* ScPtRhIn (F-43m): MACE-MPA-0 (machine-learned potential) V/N 17.3 Å³/atom
* Nb5Ga (P2/m), -1.5% [100] uniaxial strain: DFT (PBEsol) (remark: doubtful: it relaxed to a cell whose proportions differ from the given one's by over 8%) V/N 17.0 Å³/atom
* Ca2AuCu (P4/mmm): rev-vdW-DF2 lowest optical phonon frequency at Γ (imaginary shown as negative) 60.88 cm^-1
* cesium bromide (P63/mmc): PET-OMat-S (machine-learned potential) (remark: without LO-TO splitting) highest optical phonon frequency at Γ 83 cm^-1 [experiment: CsBr (Pm-3m): highest zone-centre phonon 76.39 cm⁻¹ (measured phonon dispersion)]
* BeAgAuSiS4 (I-4): DFT (PBEsol) mean electronic dielectric constant ε_∞ 7.750, long-wavelength index of refraction (isotropic average) 2.784, refractive index difference n_e − n_o -0.092
* Au2In2Se3S (Pm): HSE06+D3 (remark: without LO-TO splitting) highest optical phonon frequency at Γ 341 cm^-1
* SbSO (I4/mmm), [110] axis strained by +2%, remaining dimensions unchanged: HSE06 hybrid DFT lowest optical phonon frequency at Γ (imaginary shown as negative) -137.8 cm^-1
* Al2BiSbO8 (Immm): r2SCAN meta-GGA V/N 10.7 Å³/atom
* HfPtPdCu (I-4m2), (001) plane strained biaxially by +2.4%: AM05 calculated band gap 0.00 eV
* Sr4Ti3O10 (I4/mmm): AM05 V/N 12.6 Å³/atom
* In3BNSb3 (R3m): r²SCAN+SOC calculated band gap 0.00 eV
* Zn4SSeTe2 (I-42m): DFT (PBEsol) V/N 24.2 Å³/atom
* TaVSn2 (Imm2): WC (remark: doubtful: it includes the strain energy of another functional's geometry) E_f 0.03 eV per atom
* BeGeN2 (I-42d), (001) plane strained biaxially by +0.8%: TM V/N 9.3 Å³/atom
* ZrNi4Sn (F-43m): DFT (PBEsol) V/N 13.3 Å³/atom
* cadmium oxide (R3m): DFT (PBEsol) (remark: without LO-TO splitting) highest optical phonon frequency at Γ 443 cm^-1 [experiment: CdO (rocksalt, Fm-3m): highest zone-centre phonon 262 cm⁻¹ (infrared measurements)]
* BeZnCd4Te6 (Cm): HSE06 hybrid DFT calculated band gap 1.97 eV
* W2Nb (Cmmm), fixed W2Re cell: r2SCAN meta-GGA average distance from each atom to its closest neighbor 2.709 angstrom, mean distance d_avg of the 8 nearest atoms from the Nb site 2.727 angstrom
* SrLa (P4/nmm), fixed CaLa cell: HSE06 hybrid DFT D(E) averaged from about 0.2 eV below to about 0.2 eV above E_F 0.907 states/eV per atom
* niobium monoxide (P4/nmm): r2SCAN meta-GGA lowest optical phonon frequency at Γ (imaginary shown as negative) -207.6 cm^-1
* TiFe5 (F-43m), at 5 GPa: CHGNet 0.3.0 (machine-learned potential) lowest optical phonon frequency at Γ (imaginary shown as negative) -31.29 cm^-1
* CuSc2InN (P4/mmm): DFT (PBEsol) elastic stiffness c33 155.9 GPa, elastic stiffness c44 79.31 GPa, ab-plane unscreened plasma frequency 4.538 eV, ρ × λ (directional average) 12.88 10⁻¹⁶ Ω m², in-plane ρλ product 12.36 10⁻¹⁶ Ω m², Poisson's ratio (Voigt–Reuss–Hill average) 0.256
* CoMo3 (Immm), +1% uniaxial strain along [001], other dimensions held: EAM (force field) lowest optical phonon frequency at Γ (imaginary shown as negative) 135.5 cm^-1
* NbNi2 (Fmmm): HSE06 hybrid DFT calculated band gap 0.00 eV